Calculated properties

chalcopyrite ZnSiP2 (I-42d) by Boltzmann equation in r²SCAN → r2SCAN BTE coherent share of κ_lat at room temperature 0.58 %, ratio of κL in the most conductive direction to that in the least conductive at room temperature (Boltzmann transport, r²SCAN) 1.01, smallest principal value of the lattice thermal conductivity tensor at room temperature from the Boltzmann transport equation with r²SCAN 27.68 W/m·K, r2SCAN BTE mode-averaged phonon linewidth normalized by frequency at room temperature 0.62 %, r2SCAN direction-averaged lattice thermal conductivity κL at room temperature 27.73 W/m·K
Ba₂V₃O₉ (#4) by r²SCAN+U → ρ_calc 4.54 g cm⁻³, signed distance to the hull of all other phases (positive above) -1 meV/atom
Co₇ZnN₂ (#225) by r2SCAN → max. atomic moment 2.16 μB, magnetization 1.22 T, unsigned degree of spin polarisation at EF 57 %, energy gain of the FM state over the most stable alternative spin configuration 96 meV per magnetic atom
Ca₅In₂Sb₆ (#55) by HSE06 → theoretical minimum direct energy gap 0.63 eV [observed: optical gap = 0.64 eV (Ca5Ga2As6 type, optical absorption)]
CaGeO3 (R-3m) by HSE06 → volume per atom 11 A^3/atom [observed: CaGeO3 (Pnma): volume = 10.32 Å³/atom (diffraction)]
Na₃TeF (#221) by r²SCAN+rVV10 → B0 35 GPa
Ca2Mg2As2O (I4/mmm) by r2SCAN → total magnetic moment per atom 0.0 μB/atom
CrCo₂ (#63) by r2SCAN → max. atomic moment 1.95 μB, magnetization 0.00 T, unsigned degree of spin polarisation at EF 0.00 %
HoCoGe₃(110) surface (#65), no spin by r2SCAN → specific surface energy 1.3 J m⁻²
triclinic ZnMoO₄ by HSE06 → total magnetic moment per atom 0.0 μB/atom
Zr5Al3N (P63/mcm), wavelength: 920, thickness: 10 by r2SCAN → average C_abs/V of a small sphere in water (λ = 400–700 nm) 16.4 μm² per μm³, average C_abs/V of a small sphere in water (λ = 700–1350 nm) 4.7 μm² per μm³, average interband ε2 from 800 to 2500 nm 33.2
SrGaGeH (#156) by r²SCAN+rVV10 → r2SCAN-BTE phonon thermal conductivity at room temperature, maximised over all directions 10.81 W/m·K
Sr₂SiO₄ (#74) by r2SCAN → shear elastic modulus 43 GPa, tensile modulus 114 GPa
Sc₃Mg₂Pd₃ (#99) by r2SCAN → total magnetic moment per atom 0.0 μB/atom
Bi₂MgTe₄ (#166), temperature: 900, bands: hse06, doping: 20 by Boltzmann transport at a constant relaxation time (r²SCAN's bands fitted to HSE06's, with spin-orbit coupling) → Seebeck coefficient at 900 K and an electron concentration of 10²⁰ cm⁻³ in the constant relaxation time approximation -155 μV K⁻¹, conductivity effective mass at an electron concentration of 10²⁰ cm⁻³ and 900 K 0.45 m_e, complexity factor (n-type, 10²⁰ carriers/cm³, 900 K) 1.1, doping-optimized n-type power factor at 900 K for a 10 fs scattering time 20.4 μW/(cm K²), n-type PF_max (best axis, 900 K, τ = 10 fs) 28.1 μW/(cm K²), ratio of the maximum n-type power factor along the best axis to the worst-axis power factor at the same carrier concentration and 900 K 5.3
Sr3CdIrO6 (R-3c), (11-20) surface by r2SCAN → ionisation energy 2.4 eV
La₆FePb₂ (#225) by r2SCAN → formation enthalpy -0.4 eV per atom
CuHgSI (#33), temperature: 300 by Boltzmann equation in the hybrid HSE06 → mean relative phonon linewidth at room temperature (BTE, HSE06) 11.83 %
CuMnVO₄ (#63) by r2SCAN → ρ_calc 4.86 g cm⁻³, signed distance to the hull of all other phases (positive above) 33 meV/atom, cohesive energy of the solid 5.29 eV per atom
BiSnO₂Br (#107) by ensemble Monte Carlo (on r²SCAN's valleys corrected by HSE06) → (v_peak − vd(2E_peak))/v_peak for electrons 36 %, peak drift velocity vp of electrons 1.76 10⁷ cm/s, applied field needed to bring electrons to 90% of their highest drift velocity 150 kV/cm, MC-simulated electron mobility μn along the applied field 180 cm2/V·s, electron peak-velocity field 210 kV/cm, average electron energy at 100 kV/cm 0.073 eV
Rh₂TaGa(213) surface (#139) by r2SCAN → specific surface energy 2.3 J m⁻²
Ca₄Bi₂O (#139) by G0W0 from r²SCAN → hole Fermi-surface complexity factor from one-shot GW 1.4, hole mass mh at the G_0W_0 level (min. over directions) 0.27 m_e, hole mass mh at the G_0W_0 level (max. over directions) 0.41 m_e, assured p-type complexity factor calculated with G0W0 1.4, assured G0W0 hole DOS effective mass 0.39 m_e
Pt₅AlSb (#123) by r2SCAN → volume per atom 17 A^3/atom
Pt₃S₄ (#166) by optB86b-vdW → ρ_calc 9.51 g cm⁻³, signed distance to the hull of all other phases (positive above) 69 meV/atom, Fermi-level density of states 0.32 per eV per atom
RhCuGa₂ (#225) by r2SCAN → B0 164 GPa
NaInSi₂O₆ clinopyroxene by HSE06 → theoretical minimum direct energy gap 5.70 eV, theoretical E_gap with SO coupling 5.58 eV, ρ_calc 4.11 g cm⁻³, signed distance to the hull of all other phases (positive above) -13 meV/atom [observed: density = 4.13 g/cm³ (pyroxene, calculated from X-ray cell)]
V₂InC (#194) by linear response in r²SCAN → electron-phonon coupling strength 0.34
ScRhSi2 (Pnma), (211) surface by r2SCAN → specific surface energy 1.6 J m⁻²
Sr₃Bi₂O (#63) by r2SCAN → total magnetic moment per atom 0.0 μB/atom
PbGe₃ (#115), wavelength: 1000, thickness: 10 by r²SCAN+rVV10 → b* -2, CIE 1976 a,b chroma 2, α_sol (flat surface) 54 %, daylight transmittance at a film thickness of 10 nm 29 %, width of the energy window where the principal components of Re ε differ in sign 0.00 eV, reflectance difference between polarizations at 1000 nm 5 points
La₂SnO (#63) by HSE06 → formation enthalpy -2.0 eV per atom
BaPdGe₂ (#63) by r²SCAN with the coupling to phonons → Sommerfeld coefficient γ (r2SCAN, SOC-corrected where applicable) 9.86 mJ/(mol K²)